Computed values

When monoclinic ordered InTe0.25Se0.375S0.375 (space group No. 6) ((001)-plane biaxial strain: +1%) is calculated with PBE+D3(BJ) (remark: doubtful: the gap is so narrow that the bands may be inverted), the hole effective mass (harmonic mean over directions) is 0.118 m_e.
When Ruddlesden-Popper Sr2HfO4 (space group I4/mmm) is calculated with GW (G0W0 from PBE), the theoretical band gap Eg is 5.43 eV.
We ran DFT-PBEsol on monoclinic ZnReS4 (space group No. 10) (at a pressure of 9 GPa) and found that its a-axis lattice constant is 4.599 Å, its b lattice parameter is 3.580 Å, its unit-cell edge length c is 5.649 Å, its crystallographic density Dx is 6.783 g/cc, its average nearest-neighbour interatomic distance is 2.231 Å and its shortest Re–X distance (X in the first shell) is 2.295 Å.
When RbGeBrI2 (space group Cm) is calculated with DFT-PBE, the cell volume per atom is 44.5 Å3/atom.
When tetragonal Sr2NbSnO6 (space group No. 123) is calculated with DFT-PBEsol, the heat of formation is -2.56 eV atom⁻¹.
When YB12 (space group Fm-3m) is calculated with DFT-PBE (remark: doubtful), the DOS near EF (about ±0.4 eV) is 0.076 states/eV per atom.
When orthorhombic CeNiSi2 (space group No. 63) is calculated with DFT (r2SCAN), the DOS near EF (about ±0.2 eV) is 0.922 states/eV per atom.
We ran PBE+D3(BJ) on Al2SeS (space group P-6m2) (-3.6% biaxial strain in the (0001) plane) and found that its cell volume per atom is 21.6 Å3/atom.
When orthorhombic TiPtCuAl3 (space group No. 38) (at a pressure of 6 GPa) is calculated with DFT-PBEsol, the DOS near EF (about ±0.2 eV) is 0.450 states/eV per atom.
When monoclinic V7BiO12 (space group No. 8) is calculated with PBE+U, the heat of formation is -2.33 eV atom⁻¹.
When Se (space group P3121) (+3% biaxial strain in the (0001) plane) is calculated with r²SCAN+D3(BJ), the elastic strain energy is 1.255 meV per atom and the average in-plane normal stress (+ tensile, − compressive) is 0.527 GPa.
We ran DFT (r2SCAN) on monoclinic ordered Hg0.375Zn0.625S (space group No. 6) and found that its theoretical band gap Eg is 1.17 eV.
We ran GLLB-SC on rhombohedral Sb2SSeTe (space group No. 160) ((0001)-plane biaxial strain: -0.75%) and found that its hole effective mass (harmonic mean over directions) is 0.765 m_e.
We ran DFT-PBE on trigonal barium metaantimonate (space group No. 162) ((0001) biaxial strain, ε∥ = +2.4%, ε⊥ = 0) and found that its average nearest-neighbour interatomic distance is 2.132 Å, its shortest Ba–X distance (X in the first shell) is 2.791 Å and its distance from barium to the furthest atom in its first coordination sphere is 2.791 Å.
We ran optB88-vdW on tetragonal Ba3HfSn2O9 (space group No. 123) ((001)-plane biaxial strain: -1%) and found that its elastic strain energy is 2.796 meV per atom and its average in-plane normal stress (+ tensile, − compressive) is -3.105 GPa.
When rhombohedral Li5NCl2 (space group No. 166) (-1.5% [1-100] uniaxial strain) is calculated with DFT (r2SCAN), the theoretical smallest valence-to-conduction band gap at the same k-point is 2.692 eV.
When hexagonal MoSeTe (space group No. 187) (+2.25% [1-100] uniaxial strain) is calculated with PBE+D3(BJ) (remark: without LO-TO splitting), the highest phonon wavenumber at q = 0 (without LO–TO splitting) is 334 cm⁻¹.
When trigonal magnesium germanium nitride (space group No. 156) is calculated with DFT (r2SCAN), the shear modulus (VRH average) is 78.94 GPa, the Hill-averaged Young's modulus is 200.3 GPa, the c11 is 270.4 GPa, the c12 is 98.81 GPa and the c13 is 67.13 GPa.
When Ba2MnFeO6 (space group P4/mmm) is calculated with hybrid DFT (HSE06), the net spin moment is 0.70 μ_B/atom.
We ran DFT-PBEsol on CoAl (space group Pmm2) (-2.25% uniaxial strain along [001]) and found that its net spin moment is 0.32 μ_B/atom.
We ran PET-MAD-S 1.6 (machine-learned potential) on Sc2AlGaSiO8 (space group Cm) (+1% biaxial strain in the (010) plane) and found that its elastic strain energy is 2.322 meV per atom and its average in-plane normal stress (+ tensile, − compressive) is 3.507 GPa.
When YTaO4 (space group P-4m2) is calculated with SevenNet-l3i5 (machine-learned potential) (remark: without LO-TO splitting), the highest phonon wavenumber at q = 0 (without LO–TO splitting) is 653 cm⁻¹. Measurements on YTaO4 (M fergusonite (monoclinic)) find a highest zone-centre phonon of 825 cm⁻¹ (Raman-active modes only, Raman spectroscopy).
When orthorhombic In2AlP2As (space group No. 44) (-2% [010] uniaxial strain) is calculated with DFT-PBEsol, the cell volume per atom is 24.2 Å3/atom.
When hcp Ag (space group P63/mmc) (started as hcp) is calculated with revPBE (remark: doubtful: it includes the strain energy of another functional's geometry), the energy per atom referenced to the P63/mmc structure is 0.92 meV per atom.
When rhombohedral tantalum monocarbide (space group No. 160) is calculated with optB88-vdW, the cell volume per atom is 13.1 Å3/atom. In the lab, TaC (Fm-3m) shows a volume of 11.04 Å³/atom (diffraction).
We ran PET-MAD-S 1.6 (machine-learned potential) on orthorhombic ordered AlP0.75As0.25 (space group No. 38) ((001)-plane biaxial strain: +1%) and found that its cell volume per atom is 21.3 Å3/atom.
When rutile TiO2 (space group P42/mnm) (+0.75% biaxial strain in the (001) plane) is calculated with DFT (r2SCAN), the lowest zone-center optical phonon frequency (negative if imaginary) is 97.31 cm⁻¹.
We ran DFT-PBE on tetragonal VTaO4 (space group No. 119) ((110)-plane biaxial strain: -1%) and found that its net spin moment is 0.32 μ_B/atom.
We ran SevenNet-l3i5 (machine-learned potential) on GeTi3C3Sn (space group Pmmm) (remark: without LO-TO splitting) and found that its highest phonon wavenumber at q = 0 (without LO–TO splitting) is 531 cm⁻¹.
When orthorhombic Si2C3 (space group No. 74) (at a pressure of 3 GPa) is calculated with rev-vdW-DF2 (remark: doubtful: the k-mesh, or the interpolation on it, may be too coarse), the DOS near EF (about ±0.2 eV) is 0.238 states/eV per atom.
We ran DFT-PBEsol on orthorhombic PdPtSn2 (space group No. 31) and found that its cell volume per atom is 19.1 Å3/atom.
When RuNiCu (space group Fmm2) is calculated with DFT (r2SCAN), the DOS near EF (about ±0.2 eV) is 1.358 states/eV per atom and the mean Fermi velocity ⟨vF⟩ is 2.747 10⁵ m/s.